{"formula": "Ce2O3", "sg": "P-3m1", "xc": "LDA", "volume [Å³ per atom]": 14.4, "experiment": "Ce2O3 (P321): volume = 15.80 Å³/atom (diffraction)"}
{"formula": "rock-salt EuTe", "sg": "Fm-3m", "xc": "BLYP", "remark": "without LO-TO splitting", "highest zone-center phonon frequency [cm⁻¹]": 92, "experiment": "EuTe (Fm-3m): highest zone-centre phonon = 109.5 cm⁻¹ (film, 5 K, far-infrared transmission)"}
{"formula": "TaPt3", "sg": "P2_1/m", "xc": "HSE06, corrected for spin-orbit coupling", "formation energy [eV per atom]": -0.84}
{"formula": "cubic UO2", "xc": "vdW-DF2", "remark": "in its own antiferromagnetic order", "net magnetic moment [μB per atom]": 0.00}
{"formula": "Zn2P2S6", "sg": "C2/m", "xc": "BLYP", "remark": "it relaxed far from the starting structure", "volume [Å³ per atom]": 40.9}
{"formula": "Cr3Si-type V3Ge", "xc": "PET-OMat, Reuss's bound at 300 K, on a structure that the potential relaxed and DFT didn't", "bulk modulus [GPa]": 157, "experiment": "bulk modulus = 176.7 GPa (A15, 4 K, adiabatic)"}
{"formula": "ZrI3", "sg": "Pmmn", "xc": "r2SCANh", "formation energy [eV per atom]": -1.18, "experiment": "ZrI3 (phase not stated): formation enthalpy = -397.48 kJ/mol, or -1.0299 eV/atom (298 K)"}
{"formula": "NaCrSi2O6 pyroxene", "xc": "revPBE+D3", "bulk modulus [GPa]": 120, "experiment": "bulk modulus = 127.5 GPa (single crystal, single-crystal X-ray P-V data to 9.28 GPa)"}
{"formula": "Pb2O3", "sg": "P2_1/c", "xc": "LDA", "formation energy [eV per atom]": -1.21, "experiment": "formation enthalpy = -491.7 kJ/mol, or -1.019 eV/atom (298 K)"}
{"formula": "KNb3O8", "sg": "Cmcm", "xc": "r2SCAN0", "highest phonon at Γ with LO-TO splitting [cm⁻¹]": 1050}
{"formula": "paraelectric SbSI", "sg": "Pnma", "xc": "r2SCAN", "electronic permittivity": 8.21, "experiment": "SbSI (phase not stated): electronic permittivity = 10 (along c, 295 K)"}
{"formula": "L10 FePt", "sg": "P4/mmm", "xc": "LDA", "formation energy [eV per atom]": -0.09, "experiment": "formation enthalpy = -45.9 kJ/mol (give or take 0.02)"}
{"formula": "Gd4GaSbS9", "sg": "Aea2", "case": "structure relaxed at the r²SCAN level", "xc": "B3LYP", "theoretical least direct gap [eV]": 3.60, "experiment": "band gap = 2.41 eV (orthorhombic)"}
{"formula": "Eu3Sb4S9", "sg": "Pnma", "xc": "revPBE", "remark": "it relaxed far from the starting structure", "formation energy [eV per atom]": -0.92}
{"formula": "URu2Si2", "sg": "I4/mmm", "xc": "HSE06", "remark": "the same as without the splitting, since it is a metal in HSE06", "highest phonon at Γ with LO-TO splitting [cm⁻¹]": 418}
{"formula": "GdAgGe", "sg": "P-62m", "xc": "r2SCAN+D4", "lattice constant a [Å]": 7.162, "lattice constant c [Å]": 4.227, "experiment": "a = 7.154, c = 4.237 Å (single crystal, single-crystal X-ray diffraction)"}